BeGaBO4 (space group I-4); r2SCAN meta-GGA; compression modulus 179 GPa
Lu₅YN₆ (space group C2/m, monoclinic); r2SCAN meta-GGA; D_calc 10.73 g/cc; decomposition energy ΔEd (compound minus competing phases) 6 meV/atom; cohesive energy 6.59 eV per atom
γ′-divanadium pentoxide, temperature: 900, bands: hse06, carriers: electrons, doping: 19; strained cells' stresses (r2SCAN+rVV10); AMSET input longitudinal modulus 70 GPa
Rb₂Al₄SnTe₈ (space group C2, monoclinic); r2SCAN meta-GGA; volume per atom 34.5 Å^3/atom
HfTi₂TaN₄ (space group P-6m2, hexagonal); r2SCAN meta-GGA; net magnetic moment μ 0.00 μB per atom
zinc gallium oxide spinel, temperature: 300; HSE06 hybrid DFT; lattice thermal conductivity (LTC) along the highest-LTC direction, HSE06-BTE, 300 K 23.33 W/m-K; directionally averaged lattice thermal conductivity κL of the isotopically pure crystal at 300 K from the HSE06 phonon BTE 23.70 W/m-K; relative contribution of four-phonon processes to the scattering of heat-carrying modes at 300 K, from the Boltzmann transport equation with HSE06 4.2 %; Λ at κ_cum/κL = 0.5 (HSE06 phonon BTE, 300 K) 182.2 nm; lattice thermal conductivity along the a axis at 300 K from the Boltzmann transport equation with HSE06 23.33 W/m-K; b-axis lattice thermal conductivity at 300 K (HSE06, phonon BTE) 23.33 W/m-K; vs expt.: thermal conductivity = 22.13 W/(m K) (spinel, single crystal, 298 K)
FeTiTe (space group F-43m, cubic); r2SCAN meta-GGA; ε∞ (r2SCAN) 19.10
hexagonal InGaO₃ (space group P6₃/mmc, hexagonal), gap: HSE06, wavelength: 589, thickness: 500; r2SCAN with independent particles and HSE06's gap, at long wavelengths; static refractive index in the independent-particle approximation 1.94; static birefringence Δn (IPA) 0.022
Ta9C5 (space group R-3m), (01-12) surface; DFT (PBEsol); E_surf 3.05 J m-2
TiAl₇ (space group P4/mmm, tetragonal); r2SCAN meta-GGA; shear modulus μ 48 GPa; tensile modulus 125 GPa
YAu₈Sc₇S₁₆ (space group Pm, monoclinic); r2SCANh; net magnetic moment μ 0.00 μB per atom
Th5As4Se (space group I4/m); DFT (PBEsol); formation energy per atom -1.44 eV per atom
Fe2Al2As2O9 (space group Pbam), temperature: 300; Boltzmann equation in PET-OMat, on a structure that the potential relaxed and DFT didn't; Λ at κ_cum/κL = 0.5 (MLP-based phonon BTE, 300 K) 44.6 nm; a-axis lattice thermal conductivity at 300 K (BTE, machine-learned potential) 4.99 W/m-K; MLIP-based phonon thermal conductivity in the b direction at 300 K from Boltzmann transport theory 7.36 W/m-K
2H-barium nickel trioxide(10-10) slab, spin-restricted; r2SCAN meta-GGA; VBM depth below vacuum 3.88 eV
Mg₂Ta₃In₃Bi₇ (space group P4/nmm, tetragonal); r2SCAN, intrinsic part, bands filled at 300 K (remark: two meshes differ by 22); r²SCAN intrinsic SHC for a spin current polarized along its flow direction 30 ħ/e S/cm
BaGeSi (space group I4₁md, tetragonal), spin-orbit: if heavy; isotropic Eliashberg theory in r2SCAN; superconducting transition temperature from isotropic Eliashberg theory 1.9 K
LuHfHO₃ (space group R3m, rhombohedral); r2SCAN meta-GGA; compression modulus 200 GPa
Ba₂AgBi (space group Fm-3m, cubic); HSEsol; calculated energy gap 0.26 eV
CaCuO2 (space group Cmcm); r2SCAN+U; shear modulus μ 52 GPa; tensile modulus 135 GPa
Sr₃SiO (space group Pnma, orthorhombic); r2SCAN meta-GGA; volume per atom 25.7 Å^3/atom; vs expt.: volume = 25.54 Å³/atom (diffraction)
B19 WIr (space group Pmma); r2SCAN meta-GGA; shear modulus μ 195 GPa; tensile modulus 496 GPa
SrCdZnSb2 (space group P3m1), (01-12) surface; r2SCAN meta-GGA; E_surf 0.43 J m-2
TaFe2Ru9Ga6 (space group P-31m), (20-21) surface; r2SCAN meta-GGA; E_surf 2.60 J m-2
NbGe (space group Pnma); r2SCAN meta-GGA; D_calc 7.66 g/cc; decomposition energy ΔEd (compound minus competing phases) 273 meV/atom; cohesive energy 5.34 eV per atom; density of states at the Fermi level 0.78 per eV per atom
Y₃NiRh₂ (space group Cmcm, orthorhombic); r2SCAN meta-GGA; calculated energy gap 0.00 eV
In₄S₃ (space group Pnnm, orthorhombic); r2SCAN meta-GGA; formation energy per atom -0.59 eV per atom
beta-CdP2 (space group P43212), (112) surface; r2SCAN meta-GGA; E_surf 0.67 J m-2
TiV₇ (space group Im-3m, cubic); r2SCAN meta-GGA; formation energy per atom 0.02 eV per atom
Cd₂Ge₂AsP₃ (space group C2, monoclinic); G0W0 with spin-orbit coupling; calculated energy gap 1.32 eV
Ba6ZrO8 (space group Fm-3m); r2SCAN meta-GGA; compression modulus 80 GPa
Nb₁₂Ge₃Sb(331) slab (space group Fm-3, cubic); r2SCAN meta-GGA; E_surf 2.05 J m-2
delta-titanium(II) hydride(331) slab; r2SCAN meta-GGA; E_surf 1.54 J m-2